DFT results

[PET-OMAD-S (machine-learned potential)] RuNbWTa (F-43m): average volume per atom = 15.9 Å^3/atom
[r²SCAN] Zr₂HfN (C2), uniaxial strain ∥ [100]: -0.5%: average volume per atom = 18.0 Å^3/atom
[r²SCAN] Zn₂AuGe (P6₃/mmc): average volume per atom = 17.4 Å^3/atom
[PBEsol] CrMgBr₆ (R-3): average volume per atom = 24.8 Å^3/atom
[BEEF-vdW] CoYC (P4₂/mmc) (remark: doubtful): average volume per atom = 15.2 Å^3/atom
[PBEsol] Al₆Cu₂RhPt₃ (I4mm), ε_biax = -1% in the (001) plane: average volume per atom = 13.6 Å^3/atom
[r²SCAN] Ga₂Pd₂Ge (P-3m1): average volume per atom = 16.5 Å^3/atom
[TM] RhKTe₂ (R-3m): average volume per atom = 27.5 Å^3/atom
[r²SCAN] SnRhIrTi (I-4m2): average volume per atom = 15.6 Å^3/atom
[HSE06] CaGa2S2Te2 (C2): average volume per atom = 29.3 Å^3/atom
[LDA] Pt₂RhSc (P4/mmm): average volume per atom = 14.8 Å^3/atom
[PET-OMat-S (machine-learned potential)] ordered Sn₀.₅Ge₀.₅O₂ (P2/c): average volume per atom = 10.9 Å^3/atom
[BEEF-vdW] MoP (I41md): average volume per atom = 14.6 Å^3/atom; vs observed: MoP (P-6m2): volume 14.35 Å³/atom (diffraction)
[HSE06] Ga3AlN2Sb2 (R3m): average volume per atom = 19.0 Å^3/atom
[vdW-DF] Hf₂GeS₄Se₂ (Cm), uniaxial strain ∥ [010]: -1.5%: average volume per atom = 25.4 Å^3/atom
[PET-OMat-S (machine-learned potential)] Mo₃V (Fm-3m): average volume per atom = 15.1 Å^3/atom
[PBEsol+D4+SOC] GaB₂NAs₂ (P3m1): average volume per atom = 12.8 Å^3/atom
[BEEF-vdW] InCuLa₄ (P4/mmm): average volume per atom = 31.8 Å^3/atom
[r²SCAN] K₂SCl₄IBr (I4): average volume per atom = 29.5 Å^3/atom
[PBEsol] Au₂Pt₄CdMg₅ (I4/mmm), P = 10 GPa: average volume per atom = 15.1 Å^3/atom
[EAM (force field)] AuFePd₂ (P4/mmm): average volume per atom = 14.5 Å^3/atom
[rVV10] ZrSSe (P-3m1): average volume per atom = 24.5 Å^3/atom
[HSE06+D3(BJ)] W₃HfSe₇Te (P3m1): average volume per atom = 20.4 Å^3/atom
[rVV10] Ge₃Ga₃Sb₃Se₂S (P31m): average volume per atom = 27.7 Å^3/atom
[HSE06] Pd₂La (Fd-3m): average volume per atom = 20.1 Å^3/atom
[OFR2] RhSbSe (P2₁3), P = 10 GPa: average volume per atom = 18.5 Å^3/atom
[r²SCAN+rVV10] Ruddlesden-Popper strontium orthotitanate: average volume per atom = 13.5 Å^3/atom; vs observed: volume 13.58 Å³/atom (diffraction)
[r²SCAN] MoSi2-type Ti2Pd (I4/mmm), -2.25% uniaxial strain along [100]: average volume per atom = 15.8 Å^3/atom; vs observed: unstrained Ti2Pd (I4/mmm): volume 16.00 Å³/atom (diffraction)
[PBEsol] Cu₂Pt₃Ni₃Co₄ (I4/mmm): average volume per atom = 11.8 Å^3/atom
[r²SCAN+D3(BJ)-ATM] wurtz-kesterite ZnAg₂SiS₄, ε_biax = +1.5% in the (010) plane: average volume per atom = 20.8 Å^3/atom
[PET-OMAD-S (machine-learned potential)] Cu₂MgSrSi₂ (P-3m1): average volume per atom = 17.9 Å^3/atom
[PBEsol] Mo₂Ti₃ (R-3m): average volume per atom = 15.7 Å^3/atom